{"compound": "K2 Si12 Th5", "space_group": "Immm", "method": "DFT-PBE", "magnetic moment per atom [μB/atom]": 0.00}
{"compound": "Co1 Ge3 La1", "space_group": "I4mm", "experimental value": "volume 18.67 Å³/atom (diffraction)", "method": "DFT-r2SCAN", "V/N [Å3/atom]": 18.6}
{"compound": "Ca1 Hf1 Pd2 Zr1", "space_group": "I4mm", "method": "DFT-r2SCAN", "V/N [Å3/atom]": 20.7}
{"compound": "Nb-doped (10^19.2 cm⁻³) WSe₂ alloyed with 30% WS₂ and grown at 650 °C with an anion share of 0.7", "method": "HSE06 defect energies with mass action", "remark": "in holes, at the solubility limit", "log₁₀(doping limit/cm⁻³)": 20.51}
{"compound": "LaIrZnGeSb", "space_group": "P4/nmm", "method": "DFT-r2SCAN", "V/N [Å3/atom]": 21.5}
{"compound": "K2 Li4 O3", "space_group": "I4/mmm", "method": "r2SCAN+rVV10", "density ρ [g/cm3]": 2.54, "energy above the lowest-energy combination of other phases [meV atom⁻¹]": 28, "cohesive energy [eV atom⁻¹]": 3.59}
{"compound": "L21 ScAg₂In", "experimental value": "volume 18.97 Å³/atom (diffraction)", "method": "r2SCAN+rVV10", "V/N [Å3/atom]": 18.8}
{"compound": "Si with 35% Ge, doped with 10^19.4 cm⁻³ Ga, grown at 400 °C", "method": "Our DFT code (r2SCAN)", "remark": "an upper limit", "base-10 logarithm of the compensating charge per cubic centimeter": 12}
{"compound": "Si: silicon with 1 B and 2 Zn added, and 1 Si removed, in charge state +1, structure f7c125", "method": "Our DFT code (PBEsol)", "E − E_initial [eV]": -0.34}
{"compound": "C15b LaMgNi₄", "method": "r2SCAN+rVV10", "maximum local moment m_max [μ_B]": 0.24, "saturation magnetisation μ_0M_s [T]": 0.10, "magnitude of the spin polarisation of the Fermi-level density of states [%]": 59, "magnetic energy difference ΔE = E_other − EFM (lowest-energy other order) [meV per magnetic atom]": 3}
{"compound": "PbZrS3", "space_group": "Pnma", "method": "DFT-HSE06", "calculated minimum direct band gap [eV]": 2.02}
{"compound": "Ba1 Rh2 Sb2", "space_group": "I4/mmm", "system": "(001) slab", "method": "r2SCAN+rVV10", "surface energy [J m⁻²]": 0.71}
{"compound": "B6 Ga5 O18 Sc1", "space_group": "P3̄", "method": "DFT-r2SCAN", "bulk modulus B0 [GPa]": 208}
{"compound": "B1 Ir1", "space_group": "P6̄m2", "method": "r2SCAN+rVV10", "magnetic moment per atom [μB/atom]": 0.00}
{"compound": "Ca2Pd8As", "space_group": "P4/mmm", "method": "DFT-r2SCAN", "formation energy per atom [eV atom⁻¹]": -0.55}
{"compound": "Ca1 Pd3", "space_group": "P6₃/mmc", "method": "DFT-r2SCAN", "formation energy per atom [eV atom⁻¹]": -0.49}
{"compound": "B4 Ir1 Zr1", "space_group": "Cmmm", "method": "DFT-r2SCAN", "V/N [Å3/atom]": 9.7}
{"compound": "Pr2 Pt2 Sc1", "space_group": "Immm", "method": "DFT-r2SCAN", "formation energy per atom [eV atom⁻¹]": -1.01}
{"compound": "oxygen-doped Al₁₀Ga₃₆In₂N₄₈ subjected to +1.5% strain", "method": "HSE (32% exact exchange)", "energy above the strain-free binary end members [meV per cation]": 20}
{"compound": "YUSi", "space_group": "P4/nmm", "method": "DFT-r2SCAN", "density ρ [g/cm3]": 8.74, "cohesive energy [eV atom⁻¹]": 5.27, "N(EF) [per eV per atom]": 0.818}
{"compound": "CuI containing 10^16 Na atoms/cm³, grown at 350 °C and anion richness 0.74 (0 = anion-poor, 1 = anion-rich)", "method": "VASP (PBEsol with hybrid band edges)", "log10 hole carrier concentration (cm-3)": 19.13, "acceptor level EA [eV]": 0.150, "base-10 logarithm of the equilibrium solubility in cm⁻³": 17.27, "chemical-potential supersaturation [eV]": -0.157}
{"compound": "BN: monolayer hexagonal BN with 3 C added and 2 N removed, structure 4d976c", "method": "Our DFT code (PBEsol)", "E − E_initial [eV]": -0.04}
{"compound": "H₂N-Si-Si-H surface dimer (ε = −1%)", "method": "Quantum ESPRESSO (PBE, equivalent core)", "ΔBE(N 1s) [eV]": 0.07, "Si 2p chemical shift for the left atom [eV]": 0.73, "Si 2p core-level shift of the right atom [eV]": 0.29}
{"compound": "4H-SiC, doped with 10^20 cm⁻³ Al, grown at 2200 °C with anion share 1 and 10^−1 bar of hydrogen", "method": "VASP (PBEsol with hybrid band edges)", "remark": "hydrogen from H2 or its compound with the anion, whichever gives it the lower chemical potential", "log10 hole carrier concentration (cm-3)": 17.61, "base-10 logarithm of the equilibrium solubility in cm⁻³": 20.36, "chemical-potential supersaturation [eV]": -0.288}
{"compound": "P1 Ru1 Ta1", "space_group": "Pnma", "method": "DFT-r2SCAN", "formation energy per atom [eV atom⁻¹]": -0.84}
{"compound": "P2 Ra2 Zn1", "space_group": "Ibam", "system": "(100) slab", "method": "r2SCAN+rVV10", "ionisation energy IE at the slab's level of DFT [eV]": 2.45, "EA (slab functional) [eV]": 1.54}
{"compound": "Ca3 Ge2 Pt1", "space_group": "Pnma", "method": "a learned potential, on a structure that the potential relaxed and DFT didn't", "V_MLIP (MLIP-relaxed geometry, not DFT-relaxed) [Å3/atom]": 24.91, "formation energy from a machine-learning potential on its own relaxed structure without DFT relaxation [eV atom⁻¹]": -0.713, "ML-potential decomposition energy (negative if stable, structure relaxed by the potential and not by DFT) [meV atom⁻¹]": 74}
{"compound": "AcRhZn", "space_group": "Pnma", "method": "DFT-r2SCAN", "formation energy per atom [eV atom⁻¹]": -0.62}
{"compound": "Al1 Ca1 H1 Si1", "space_group": "P3m1", "system": "(112̄0) slab", "method": "r2SCAN+rVV10", "surface energy [J m⁻²]": 1.14}
{"compound": "P1 Se1 Zr1", "space_group": "P4/nmm", "method": "DFT-r2SCAN", "calculated bandgap energy [eV]": 0.00}
{"compound": "B2 Nb1 O6 Rb1", "space_group": "Cm", "method": "DFT-r2SCAN", "magnetic moment per atom [μB/atom]": 0.00}
{"compound": "Ga-doped Si with a doping level of 10^17.15 cm⁻³ and a growth temperature of 600 °C", "method": "HSE (25% exact exchange in Si, 33% in Ge) defect energies with mass action", "log10 hole carrier concentration (cm-3)": 17.10}